Simulation summary

crystal, space group, system, observed, theory, result
MoTa, "P4/nmm, #129", -, -, r²SCAN, absorption of a small sphere in water (400 to 700 nm) 11 μm²/μm³; absorption of a small sphere in water (700 to 1350 nm) 4.5 μm²/μm³
YEuGe2O7, "C2, #5", -, -, r²SCAN shifted to the HSE06 gap, onset of direct absorption at 1 per μm 3.60 eV; calculated onset above band gap 0.06 eV; onset of direct absorption at 10 per μm 8.44 eV; direct absorption at 589 nm 0.00 per μm; efficiency of an ideal solar cell 0.5 μm thick by direct absorption 0.8 %
PbHf(AsO4)2, C2/m, -, -, r²SCAN, field gradient Vzz (Pb) -17.0 ×10²¹ V/m²; field gradient's asymmetry (Pb) 0.66; field gradient Vzz (Hf) -17.7 ×10²¹ V/m²; field gradient's asymmetry (Hf) 0.21; quadrupole coupling size (Hf) 1442 MHz; highest NQR line (Hf) 308 MHz
CoTa2F12, P-1, -, -, r²SCAN+U+rVV10, electron mass within layers 28 m_e; electron density of states mass 11 m_e; effective density of conduction states at 300 K 9.6e+20 per cm³; distance to the next conduction band of its spin 0.45 eV; distance to the conduction bottom of the other spin 0.63 eV; hole mass 22 m_e
Zn5Y, "P63/mmc, #194", -, Zn5Y (P6/mmm): volume 17.00 Å³/atom (diffraction), r²SCAN, volume 17 Å³/atom
Ga3PdEu, "Cmcm, #63", -, -, r²SCAN, "electrons per atom (filled shells, Eu 5d) 1.7; band centre from the Fermi level (filled shells, Eu 5d) -2.92 eV; electrons per atom (filled shells, Eu 4f) 6.8; band centre from the Fermi level (filled shells, Eu 4f) -0.34 eV; electrons per atom (filled shells, Pd 4d) 9.2; band centre from the Fermi level (filled shells, Pd 4d) -3.47 eV"
Y2ScSe3, Immm, -, -, r²SCAN, resistivity times mean free path along worst axis 13.6 ×10⁻¹⁶ Ω m²
Rb2Ce2Fe4O9, Cmmm, -, -, r²SCAN+U, nearest neighbours (Fe–O) 1.88 Å; nearest neighbours (Ce–O) 2.47 Å; nearest neighbours (Rb–O) 2.83 Å
AlGa4Mg, "C2/m, #12", -, -, r²SCAN, plasma frequency 9.29 eV; rms Fermi velocity 13.2 ×10⁵ m/s; resistivity times mean free path 7.81 ×10⁻¹⁶ Ω m²; lowest plasma frequency 8.17 eV; highest plasma frequency 10.59 eV; resistivity times mean free path along best axis 6.22 ×10⁻¹⁶ Ω m²
Sr10TiRu4O20, I4/mmm, 99Ru Mössbauer spectrum, -, r²SCAN, mean isomer shift against Ru metal -0.27 mm/s
Mo2W, "Cmcm, #63", -, -, r²SCAN, absorption of a small sphere in water (400 to 700 nm) 9.2 μm²/μm³; absorption of a small sphere in water (700 to 1350 nm) 4.9 μm²/μm³
Cu2La2SrO6, "I4/mmm, #139", -, -, r²SCAN, electron density of states mass 3.8 m_e; effective density of conduction states at 300 K 1.9e+20 per cm³; distance to the next conduction band of its spin 0.00 eV; hole mass 0.60 m_e; hole density of states mass 3.2 m_e; effective density of valence states at 300 K 1.4e+20 per cm³